{"formula": "orthorhombic intermetallic RuOs", "sg": "Cmmm", "case": "using the RuFe cell parameters", "xc": "optB88-vdW", "net magnetic moment μ [Bohr magnetons per atom]": 0.0}
{"formula": "hexagonal MoVSe4 (molybdenum vanadium selenide)", "sg": "P-6m2", "xc": "DFT (r2SCAN)", "net magnetic moment μ [Bohr magnetons per atom]": 0.2}
{"formula": "trigonal CrTiNbN3 (chromium titanium niobium nitride)", "sg": "P3m1", "case": "under biaxial strain of -3% in the (0001) plane", "xc": "rSCAN", "net magnetic moment μ [Bohr magnetons per atom]": 0.4}
{"formula": "Mn2SSe", "sg": "R-3m", "case": "+1.5% biaxial strain in the (0001) plane", "xc": "DFT (r2SCAN)", "net magnetic moment μ [Bohr magnetons per atom]": 0.0}
{"formula": "tetragonal intermetallic WCo3PtPd3", "sg": "P-4m2", "xc": "DFT (r2SCAN)", "net magnetic moment μ [Bohr magnetons per atom]": 0.5}
{"formula": "B1 gadolinium nitride", "case": "under biaxial strain of -1% in the (110) plane", "xc": "DFT (PBE)", "net magnetic moment μ [Bohr magnetons per atom]": 3.5, "lab value": "unstrained GdN (Fm-3m): saturation moment per atom 3.5 μB"}
{"formula": "NiO", "sg": "R-3m", "xc": "PBE+U", "net magnetic moment μ [Bohr magnetons per atom]": 0.0}
{"formula": "calcite-type iron borate", "xc": "BLYP", "net magnetic moment μ [Bohr magnetons per atom]": 0.0}
{"formula": "InVO3", "sg": "R32", "xc": "DFT (r2SCAN)", "net magnetic moment μ [Bohr magnetons per atom]": 0.4}
{"formula": "orthorhombic La3Ni5Ge (lanthanum nickel germanide)", "sg": "Imma", "xc": "DFT (PBE)", "net magnetic moment μ [Bohr magnetons per atom]": 0.0}
{"formula": "orthorhombic intermetallic ZrWNi", "sg": "Imma", "case": "ferromagnetic", "xc": "DFT (PBE)", "net magnetic moment μ [Bohr magnetons per atom]": 0.1}
{"formula": "cubic Ta3MnGa2C (tantalum manganese gallium carbide)", "sg": "Fd-3m", "xc": "DFT (PBE)", "net magnetic moment μ [Bohr magnetons per atom]": 0.3}
{"formula": "trigonal Cu2CdSnO4 (copper cadmium tin oxide)", "sg": "P-3m1", "xc": "PW91", "net magnetic moment μ [Bohr magnetons per atom]": 0.0}
{"formula": "Co3Sn2", "sg": "R-3m", "case": "+3% biaxial strain in the (0001) plane", "xc": "DFT (r2SCAN)", "net magnetic moment μ [Bohr magnetons per atom]": 0.9}
{"formula": "tetragonal intermetallic Fe5Pt3Ni2", "sg": "P4/mmm", "xc": "TPSS", "net magnetic moment μ [Bohr magnetons per atom]": 1.7}
{"formula": "tetragonal intermetallic MnAu2", "sg": "I4/mmm", "case": "using the BeAu2 cell parameters", "xc": "DFT (PBE)", "net magnetic moment μ [Bohr magnetons per atom]": 1.3, "lab value": "unstrained MnAu2 (I4/mmm): saturation moment per atom 1.16 μB (in a saturating field, field-induced ferromagnetic state, above 20 kOe)"}
{"formula": "Ca2CoOsO6 double perovskite", "xc": "DFT (r2SCAN)", "net magnetic moment μ [Bohr magnetons per atom]": 0.3, "lab value": "saturation moment per atom 0.177 μB (powder, 5 K, SQUID hysteresis loop to 5 T)"}
{"formula": "cubic Laves phase ZrFe2", "case": "-1.5% strain applied along the [110] axis", "xc": "optB88-vdW", "net magnetic moment μ [Bohr magnetons per atom]": 0.9, "lab value": "unstrained ZrFe2 (cubic Laves, Fd-3m): saturation moment per atom 1.04 μB (polycrystal, 4.2 K, saturation magnetization)"}
{"formula": "monoclinic Mn2SiGe", "sg": "P21", "case": "strained +2.25% in shear between [100] and [010]", "xc": "DFT (PBE)", "net magnetic moment μ [Bohr magnetons per atom]": 0.5, "lab value": "unstrained MnSi0.5Ge0.5 (alloy, B20 cubic chiral, P213): saturation moment per atom 0.5 μB (high-field magnetization)"}
{"formula": "cubic intermetallic LiCo2Sn", "sg": "Fm-3m", "case": "using the LiPd2Sn cell parameters", "xc": "DFT (PBEsol)", "net magnetic moment μ [Bohr magnetons per atom]": 0.0}
{"formula": "AgNi", "sg": "P4/mmm", "case": "-1.2% uniaxial strain along [001]", "xc": "LDA (VWN)", "net magnetic moment μ [Bohr magnetons per atom]": 0.1}
{"formula": "Sr3FeSn2Sb", "sg": "Cmce", "xc": "DFT (PBE)", "net magnetic moment μ [Bohr magnetons per atom]": 0.0}
{"formula": "rhombohedral K3NaCrCl6 (potassium sodium chromium chloride)", "sg": "R-3m", "case": "under 8 GPa", "xc": "hybrid DFT (HSE06)", "net magnetic moment μ [Bohr magnetons per atom]": 0.4}
{"formula": "cubic MnPtSb (manganese platinum antimonide)", "sg": "F-43m", "xc": "DFT (PBEsol)", "net magnetic moment μ [Bohr magnetons per atom]": 1.3, "lab value": "saturation moment per atom 1.3 μB (C1b, approximate value)"}